| compound | space group | case | functional | result | observed |
|---|---|---|---|---|---|
| MgAl2SiN4 | #62 | - | r2SCAN+rVV10 | ΔH_f -1.54 eV atom⁻¹ | - |
| lithium gallate (LiGaO2) | #92 | - | HSE | volume per atom 11.2 Å^3/atom | LiGaO2 (Pna21): volume = 10.75 Å³/atom (diffraction) |
| CdSi7P2 | #119 | - | r2SCAN+rVV10 | ΔH_f -0.06 eV atom⁻¹ | - |
| CuHg2InS4 | #121 | - | HSE | volume per atom 23.7 Å^3/atom | - |
| LiHgGaTe3 | C2221 | - | r2SCAN+rVV10 | ΔH_f -0.53 eV atom⁻¹ | - |
| CoCu3 | #187 | - | r²SCAN | bulk modulus B_0 169 GPa | - |
| PtAu3 | #194 | element: Pt | r2SCAN, with a core hole | mean Pt 4f7/2 BE (with core hole) 70.36 eV; ΔE_B of Pt 4f7/2 (max − min over sites) 0.00 eV | - |
| CuAu2NbTeSe3 | #8 | temperature: 300 | derived from AMSET without the carriers' screening of phonons (r2SCAN's bands fitted to HSE06's, with spin-orbit coupling), and from the phonons' Boltzmann equation (r2SCAN) | peak n-type ZT at 600 K with the lattice thermal conductivity scaled from 300 K 1.31 | - |
| Sr4Hf2Ta9Fe10Sb11S4 | I-4m2 | - | r²SCAN | bulk modulus B_0 122 GPa | - |
| PtTe4 | C2/m | - | r2SCAN+rVV10 | modulus of elasticity in shear 16 GPa; Young modulus 44 GPa | - |
| KMgAlAs2 | #14 | - | r²SCAN | r2SCAN Boltzmann-transport lattice thermal conductivity κ_l along the best-conducting direction at 300 K 5.46 W/mK | - |
| Pd2SiSe4 | #141 | - | r2SCAN+rVV10 | modulus of elasticity in shear 20 GPa; Young modulus 54 GPa | - |
| CsAlSeS | #14 | - | r²SCAN | bulk modulus B_0 16 GPa | - |
| L12 LaPb3 | Pm-3m | - | r²SCAN | bulk modulus B_0 52 GPa | - |
| Rb6MnInO6 | #10 | - | r2SCAN+U | maximum atomic magnetic moment μ_max 3.19 μB; magnetic polarization J 0.00 T; lowest energy among non-FM spin configurations, referenced to FM -18 meV per magnetic atom | - |
| Mg2AuGa8 | #123 | (111)-oriented surface | r²SCAN | surface formation energy 0.57 J m-2 | - |